First-principles data

Crystal; Space group; Functional; Volume per atom [Å^3/atom]; experimental value
BaAu4Ga4; I422; DFT-r2SCAN; 22.7; -
SrLaO2Cl; Cmcm; r²SCAN+rVV10; 21.2; -
KPt2ScO6; Cmcm, orthorhombic; DFT-r2SCAN; 16.0; -
Cs(BF4)F2; I-4m2, tetragonal; DFT-r2SCAN; 18.1; -
RbFeCl3; C2/c; r²SCAN+U+rVV10; 25.2; -
Ta4NiBe; I422; DFT-r2SCAN; 15.1; -
TlCa2AsTe4; Cm, monoclinic; DFT-r2SCAN; 32.2; -
KCuMnF6; I4/mmm, tetragonal; r²SCAN+U; 13.9; -
LiCaAg2P2; P-3m1, trigonal; DFT-r2SCAN; 18.1; -
BaFeSiO4; Cc; r²SCAN+U; 15.2; -
Li4Ti3O8; P2; DFT-r2SCAN; 9.3; -
AsP3; R3, rhombohedral; DFT-r2SCAN; 20.7; -
Li2SrTiO4; I-42m; r²SCANh; 11.9; -
β′-LiNiPO4; -; DFT-HSE06; 9.6; LiNiPO4 (Pnma): volume = 9.81 Å³/atom (diffraction)
AgNbO3; R3c, rhombohedral; r²SCANh; 12.2; AgNbO3 (Pbcm): volume = 12.15 Å³/atom (292 K, diffraction)
HfGeF8; C2/c; r²SCAN+rVV10; 11.7; -
K2CuF4; Cmce, orthorhombic; DFT-r2SCAN; 15.4; volume = 15.85 Å³/atom (diffraction)
LaCuSn2; P4/nmm; DFT-r2SCAN; 25.4; -
SnTaS3; Pnma, orthorhombic; r²SCAN+rVV10; 21.6; -
V3Fe9Al2Si2; P4mm; DFT-PBE; 11.3; -
C2NS2Br3; P2_1/m, monoclinic; r²SCAN+D4; 26.3; -
Li5Yb2PbBi2; I4mm, tetragonal; r²SCAN+rVV10; 22.4; -
MnVO(PO4); P-1; r²SCAN+U; 11.4; -
VReCl6; P31m; r²SCAN+U; 26.2; -
C7H12N2Cl2; Cmcm, orthorhombic; HSE06+D3; 10.6; -
Cm3BO6; Cmc21; r²SCAN+rVV10; 13.2; -
RbIrTaO6; Imm2, orthorhombic; r²SCAN+rVV10; 15.1; -
Mn3MoO6; R3, rhombohedral; DFT-r2SCAN; 11.1; -
LuMnAl; P4_122, tetragonal; DFT-PBE; 17.8; -
LiIO3; P63; r²SCAN+rVV10; 12.9; volume = 13.44 Å³/atom (diffraction)
Fe6GeSi; P4/mmm, tetragonal; DFT-r2SCAN; 11.6; -
Mg3N2; P42/nmc; DFT-HSE06; 12.7; -